DFT results

DFT-HSE06 gives BePtBr6 (beryllium platinum bromide) (P1) a computed band gap of 2.19 eV.
DFT-HSE06 predicts that Sn5Se4 (tin selenide) (P2_1/c) has a computed band gap of 0.35 eV.
DFT-HSE06 gives RhInO3 perovskite a computed band gap of 2.18 eV.
Experiment gives IrSi3As3 (Cm) a band gap of 1.2 eV (powder, diffuse reflectance). DFT-HSE06 predicts that IrSi3As3 (Cm) has a computed band gap of 1.60 eV.
evGW0 predicts that Zn2La6O6Te2Se3 (Imm2) has a computed band gap of 3.03 eV.
Experiment gives CdS (phase not stated) a band gap of 2.42 eV (direct, bulk). DD-r²SCANH with spin-orbit coupling gives NaCl-type CdS a computed band gap of 1.50 eV.
DFT-r2SCAN gives Ag2ZnBr4 (silver zinc bromide) (Fd-3m) a computed band gap of 1.91 eV.
DFT-r2SCAN gives intermetallic La4PdGa12 (Im-3m) a computed band gap of 0.00 eV.
DFT-HSE06 gives CuAmO2 (copper americium oxide) (R-3m) a computed band gap of 2.23 eV.
In the lab, Sr2Si5N8 (orthorhombic, Pmn21) shows a band gap of 4.68 eV (powder, diffuse reflection spectroscopy). DFT-HSE06 gives Sr2Si5N8 (Cc) a computed band gap of 4.56 eV.
DD-r²SCANH with spin-orbit coupling gives V2W3O14 (vanadium tungsten oxide) (P1) a computed band gap of 3.24 eV.
DFT-HSE06 predicts that Zn2Cd9Hg9Te4S16 (P2) has a computed band gap of 0.99 eV.
DFT-r2SCAN gives RuSn2CaBa3O10 (P-1) a computed band gap of 0.00 eV.
DFT-HSE06 gives Zn2As2O7 (C2/c) a computed band gap of 4.20 eV.
DFT-HSE06 gives Bi2Mg4Al8Te13 (bismuth magnesium aluminum telluride) (I-4) a computed band gap of 2.47 eV.
DFT-r2SCAN gives Hf23PaScSi7O64 (P1) a computed band gap of 3.51 eV.
DFT-PBEsol gives PdPt3Sc4O14 (palladium platinum scandium oxide) (R-3m) a computed band gap of 1.39 eV.
DFT-HSE06 predicts that Gd5Si3O12N (P6_3/m) has a computed band gap of 3.39 eV.
PBE0 gives Zr2Ru2C3 (zirconium ruthenium carbide) (C2/m) a computed band gap of 0.00 eV.
DFT-HSE06 gives Rb2GdScO4 (rubidium gadolinium scandium oxide) (Pbcm) a computed band gap of 5.03 eV.
DFT-HSE06 predicts that Cs7Ga9S16 (cesium gallium sulfide) (P2) has a computed band gap of 3.53 eV.
DFT-r2SCAN gives Li2Si2O5 (Pbcn) a computed band gap of 6.12 eV.
DFT-HSE06 predicts that K3YRh2Te6 (C2/m) has a computed band gap of 1.08 eV.
DFT-r2SCAN gives Ba3MgAu5 (Pmmn) a computed band gap of 0.00 eV.